Benchmark for sulvanite-type Cu3TaS4

Lattice constant a: experiment: 5.504 Å (powder); 5.514 Å (powder); 5.519 Å (powder, X-ray diffraction) | calculated: r2SCAN 5.495 Å; PBE 5.555 Å; PBEsol 5.436 Å
Band gap: experiment: 2.75 eV (powder, optical measurement); 2.7 eV (optical gap, at an unstated temperature, by optical absorption); 2.83 eV (powder, optical spectroscopy) | calculated: GW (G0W0@PBE) 2.74 eV; r2SCANh 2.78 eV; PBE0 3.72 eV; GW (G0W0@PBEsol) 2.75 eV; PBEsol+U 2.17 eV; r2SCAN+rVV10 2.06 eV; optB88-vdW 1.93 eV; PBEsol0 3.73 eV; HSEsol 2.92 eV; PBEsol 1.89 eV; r2SCAN 2.09 eV; LDA 1.85 eV; TPSS 1.99 eV; HSE06 2.93 eV